Simulation summary

* AlBO2F2 in Pnma: PBE0 calculated lowest direct bandgap 9.38 eV, density 3.42 g cm⁻³, formation energy with respect to competing phases 186 meV/atom
* tetragonal Au2Gd in I4/mmm: DFT-r2SCAN bulk modulus 102 GPa
* orthorhombic FeMn2OF5 in Pmn21: r2SCAN+U heat of formation -2.67 eV/atom
* CaLu2Ag2S5 in Cm: DFT-r2SCAN modulus of rigidity (G) 31 GPa, E 81 GPa
* orthorhombic Y(OH)F2·H2O in Pnma: DFT-r2SCAN r2SCAN electronic dielectric constant 2.63
* hexagonal Ga2Ni2VTi in P63/mmc: DFT-r2SCAN heat of formation -0.42 eV/atom
* rhombohedral Cr2LiAsO6 in R3, element: Li: r2SCAN+U mean binding energy of lithium in the compound 4.79 eV/atom, average voltage for full Li extraction 4.79 V, volume expansion on Li insertion, relative to the empty host 2.6 %, ΔE vs. competing phases (all Li extracted) 186 meV/atom, V_avg for complete Li removal 4.79 V
* cubic rubidium auride in F-43m: DFT-PBE mean atomic volume 62.5 Å³ per atom [expt.: RbAu (Pm-3m): volume = 34.41 Å³/atom (293 K, diffraction)]
* rhombohedral silver tin diselenide in R-3m: r2SCAN+rVV10 net spin moment 0.00 μB per atom
* triclinic CoKCs2F6 in P-1: r2SCAN+U density 4.24 g cm⁻³
* tetragonal TiCu4S4 in I-42m: DFT-r2SCAN r2SCAN electronic dielectric constant 9.15
* cubic Sn3Co8Mn4Sb in Pm-3m: DFT-r2SCAN heat of formation -0.15 eV/atom
* scheelite-type barium tungstate: DFT-HSE06 calculated lowest direct bandgap 6.36 eV
* HfZn in Pm-3m, (100) surface: DFT-r2SCAN surface energy per unit area 2.18 J/m^2
* monoclinic MnO5S in C2/c: r2SCAN+rVV10 largest atom-resolved magnetic moment 2.14 Bohr magnetons, volume magnetization μ_0M 0.00 T, lowest energy among non-FM spin configurations, referenced to FM -107 meV per magnetic atom
* RbEuV2O7 in R3: PBEsol with Hubbard-I f levels calculated Hubbard-I band gap, where it vanishes or is determined by a 4f level 3.5 eV
* monoclinic Co5Ca3O10 in C2/m: r2SCAN+U mean atomic volume 10.7 Å³ per atom
* rhombohedral WNiHg2O6 in R3: r2SCAN+U heat of formation -1.12 eV/atom
* monoclinic UBaNaTe3 in C2/m: DFT-PBE density 5.89 g cm⁻³, formation energy with respect to competing phases 52 meV/atom, cohesive energy 3.82 eV/atom, density of states at the Fermi energy 0.18 per eV per atom
* half-Heusler niobium iron antimonide: DFT-r2SCAN heat of formation -0.26 eV/atom
* monoclinic Ba5SrO10C2 in P2/c: DFT-r2SCAN mean atomic volume 15.4 Å³ per atom
* tetragonal Cu3Ba2O4Cl2 in I4/mmm: DFT-r2SCAN heat of formation -1.78 eV/atom
* perovskite cadmium hafnate: DFT-HSE06 mean atomic volume 12.5 Å³ per atom
* orthorhombic Al2SrSe4 in Ama2: DFT-HSE06 calculated band gap 3.87 eV